Compound  Symmetry  Method  Remark  Formation energy [eV per atom]  experiment
CaNi2P2  I4/mmm  PBEsol  -  -0.94  -
YGaN2  P-4m2  PW91  -  -1.03  -
YAgSn  P63mc  PET-OMAD-S (machine-learned potential)  -  -0.68  -
MoIr  P-3m1  PBEsol  -  -0.06  -
WCu2Pt  P4/mmm  r2SCAN  -  0.33  -
Ti2MoCN2  P3m1  LDA  doubtful: it includes the strain energy of another functional's geometry  -1.34  -
ordered Sc0.5Al0.5N  P4/nmm  PBE  doubtful: it includes the strain energy of another functional's geometry  -1.45  -
wurtzite SiGe  P63mc  PBE  -  0.05  -
VWSi  F-43m  PET-OMat-S (machine-learned potential)  -  0.59  -
TaTiC2  R3m  PET-OMat-S (machine-learned potential)  -  -0.19  -
B2AsSb  P-4m2  SCAN  -  0.21  -
CrB-type ScSi  Cmcm  RPBE  -  -0.83  -
TiSiC2  P-4m2  PBEsol  -  -0.04  -
CoGa3  P4/mmm  PET-OMat-S (machine-learned potential)  -  -0.09  CoGa3 (P42/mnm): formation enthalpy -118 kJ/mol, or -0.305 eV per atom (give or take 0.023, by high-temperature direct synthesis calorimetry)
WNbAlC  P-6m2  PBE  -  -0.32  -
MoPd3  I4/mmm  PET-MAD-S 1.6 (machine-learned potential)  -  -0.02  -